Simulation summary

SrVN2 (space group P21/c, monoclinic); vdW-DF-cx (remark: doubtful); volume 14.6 Å³ per atom
ZnGe2SnO5 (space group P3m1, trigonal); r2SCAN+rVV10; theoretical band gap 0.00 eV
Bi4SeTe5, ultrathin sheet, ε = +2% along the shortest lattice translation, zero transverse strain; GGA-PBE; theoretical smallest direct gap 1.131 eV
Sr3AlNbO7 (space group I4mm, tetragonal); GGA-PBE (remark: doubtful: it includes the strain energy of another functional's geometry); energy of formation -2.99 eV per atom
anatase HfO2 (space group I41/amd); GGA-PBEsol; theoretical smallest direct gap 4.721 eV [experiment: HfO2 (monoclinic, P21/c): smallest direct gap 5.61 eV (powder, 300 K, diffuse reflectance)]
PdAuPb4 (space group I422, tetragonal), +2.4% biaxial (001) strain at constant perpendicular cell length; GGA-PBEsol; density of states within about 0.2 eV of the Fermi level 0.470 states/eV per atom
Eu2Mo3Re (space group P63/mmc); PBE+U; energy of formation 0.59 eV per atom
Zr3Al3C5 (space group P63/mmc, hexagonal), -0.5% axial strain in the [1-100] direction; GGA-PBE; density of states within about 0.4 eV of the Fermi level 0.094 states/eV per atom; energy relative to the unstrained cell 0.372 meV/atom; uniaxial stress, positive in tension -1.853 GPa